Within PBEsol, Mg$_{3}$CTe (#221) (-0.8% isotropic strain within the (001) plane) is found to have an average volume per atom of 17.6 Å³/atom.

Sn$_{3}$GeO$_{8}$ (#65) (ε_[001] = -3%, uniaxial) was studied in PET-MAD-S 1.6 (machine-learned potential), where its average volume per atom equals 11.3 Å³/atom.

Within PET-MAD-S 1.6 (machine-learned potential), Sr$_{2}$TiNbO$_{6}$ (#123) (ε_[001] = -1.2%, uniaxial) is found to have an average volume per atom of 12.5 Å³/atom.

TiSi$_{2}$ (#225) was studied in PBEsol, where its average volume per atom equals 16.9 Å³/atom. Experimentally, TiSi2 (Fddd) has a volume of 14.14 Å³/atom (diffraction).

Ta2O5 (I4/mmm) was studied in PBE, where its average volume per atom equals 19.0 Å³/atom. In experiments on Ta2O5 (Pmmm), the volume is 12.73 Å³/atom (diffraction).

Within PBE+D3(BJ), ReSSe (#2) (+2% isotropic strain within the (001) plane) is found to have an average volume per atom of 19.3 Å³/atom.

Zn$_{5}$S$_{3}$Se$_{2}$ (#160) (-1.5% isotropic strain within the (10$\bar{1}$0) plane) was studied in PBE, where its average volume per atom equals 21.1 Å³/atom.

Within PBE, Mg$_{2}$SnGeN$_{4}$ (#7) (+1.5% isotropic strain within the (100) plane) is found to have an average volume per atom of 13.4 Å³/atom.

alumotantite (AlTaO$_{4}$) (+0.5% isotropic strain within the (001) plane) was studied in PET-MAD-S 1.6 (machine-learned potential), where its average volume per atom equals 10.1 Å³/atom. As measured, unstrained AlTaO4 (Pbcn) has a volume of 10.06 Å³/atom (diffraction).

Within PBE, HfZrSi$_{2}$O$_{8}$ (#6) is found to have an average volume per atom of 11.1 Å³/atom.

rock salt LuN was studied in PBEsol, where its average volume per atom equals 13.0 Å³/atom. As measured, it has a volume of 13.53 Å³/atom (diffraction).

Pb$_{3}$SnO$_{4}$ (#74) was studied in LDA, where its average volume per atom equals 18.9 Å³/atom.

Within MACE-MPA-0 (machine-learned potential), LaTiPt$_{2}$ (#225) (remark: not the ground state) is found to have an average volume per atom of 20.4 Å³/atom.

Within PBE, Cs$_{2}$CuAsCl$_{6}$ (#225) is found to have an average volume per atom of 27.1 Å³/atom.

HfSnO4 (R-3m) was studied in MACE-MPA-0 (machine-learned potential), where its average volume per atom equals 11.0 Å³/atom.

La$_{2}$Ag$_{4}$ZnGa (#166) was studied in PBE, where its average volume per atom equals 22.9 Å³/atom.

Within WC, Bi$_{2}$InGaO$_{6}$ (#187) (pressure: 6 GPa) is found to have an average volume per atom of 14.1 Å³/atom.

Within SevenNet-l3i5 (machine-learned potential), anatase (TiO$_{2}$) is found to have an average volume per atom of 11.7 Å³/atom. When TiO2 (I41/amd) is measured, the volume is 11.37 Å³/atom (298 K, diffraction).

ScInN$_{2}$ (#164) was studied in r2SCAN, where its average volume per atom equals 12.0 Å³/atom.

Pb$_{2}$CGe (#156) was studied in MACE-MPA-0 (machine-learned potential), where its average volume per atom equals 25.0 Å³/atom.

RbPbI$_{2}$Br (#47) (pressure: 4 GPa) was studied in PBEsol, where its average volume per atom equals 36.3 Å³/atom.

AlN (ε_[0001] = +2.4%, uniaxial) was studied in MEAM (force field), where its average volume per atom equals 10.5 Å³/atom. Experimentally, unstrained AlN (P63mc) has a volume of 10.43 Å³/atom (diffraction).

TiSn3Se8 (P-3m1) (-1% uniaxial strain along [1-100]) was studied in MACE-MPA-0+D3(BJ) (machine-learned potential), where its average volume per atom equals 24.6 Å³/atom.

fluorite-type CoSi2 (Fm-3m) (-4.5% biaxial strain in the (001) plane) was studied in GFN1-xTB (tight binding), where its average volume per atom equals 13.5 Å³/atom. As measured, unstrained CoSi2 (Fm-3m) has a volume of 12.87 Å³/atom (diffraction).